First-principles data

Compound & Space group & Case & experiment & Functional & Result \\
\hline
Mg$_2$TeO$_5$ & C2/c & - & - & DFT-r2SCAN & clamped-ion permittivity ε$_∞$ computed with the r2SCAN functional 3.29 \\
Y$_2$FeIr$_3$ intermetallic & P6$_3$/mmc & - & - & DFT-r2SCAN & bulk modulus B 177 GPa \\
rock-salt lithium iodide & - & - & shear modulus 10.89 GPa (NaCl structure, polycrystal, 298 K, Voigt-Reuss-Hill average of single-crystal constants, from single-crystal elastic constants), Young's modulus 27.45 GPa (NaCl structure, polycrystal, 298 K, Voigt-Reuss-Hill average of single-crystal constants, from single-crystal elastic constants) & DFT-r2SCAN & modulus of rigidity 14 GPa; modulus of elasticity in tension 34 GPa \\
Ag$_5$Se$_3$ (silver selenide) & P$\bar{1}$ & - & - & DFT-HSE06 & calculated band gap 0.00 eV \\
ZnAl2O4 spinel & Fd-3m & - & - & derived from AFQMC on cohesion (with the RPA's size correction) & electron correlation contribution to the cohesive energy 1.79 eV/atom \\
Zn$_2$GeS$_4$ & I$\bar{4}$2m & - & - & DFT-r2SCAN & mean atomic volume 21.2 Å³ per atom \\
MnFeB$_2$ (manganese iron boride) & Amm2 & (001) slab & - & DFT-r2SCAN & surface energy per unit area 2.55 J m-2 \\
CdInPS & R3m & - & - & DFT-HSE06 & calculated min. direct gap 1.53 eV \\
double perovskite Ba$_2$InSbO$_6$ & - & - & - & DFT-HSE06 & calculated min. direct gap 2.62 eV \\
Nb$_5$H$_4$ (niobium hydride) & I4/m & - & - & DFT-r2SCAN & bulk modulus B 190 GPa \\
Zn$_3$MnS$_4$ (zinc manganese sulfide) & P$\bar{4}$m2 & - & - & DFT-HSE06 & calculated min. direct gap 3.48 eV \\
ZnCN2 & I-42d & - & band gap 4.32 eV (indirect gap) & DFT-HSE06 & calculated band gap 4.85 eV \\
Eu$_3$CdO (europium cadmium oxide) & Pm$\bar{3}$m & - & - & DFT-HSE06 & K$_{HSE06}$ 40 GPa; shear modulus calculated with the HSE06 hybrid functional 24 GPa; E (HSE06) 61 GPa \\
Hf2Co & Fd-3m & - & - & PBEsol+DMFT at 600 K with a fixed double counting & share of the density of states projected onto magnetic ions at the poorer gap edge in dynamical mean-field theory (0 if there is no gap or a wide band sets it) 0.00 % \\
CdBeO$_2$ (cadmium beryllium oxide) & I$\bar{4}$2d & (102) slab & - & DFT-r2SCAN & surface energy per unit area 1.11 J m-2 \\
NaGeN & P63mc & - & - & DFT-r2SCAN & calculated band gap 2.17 eV \\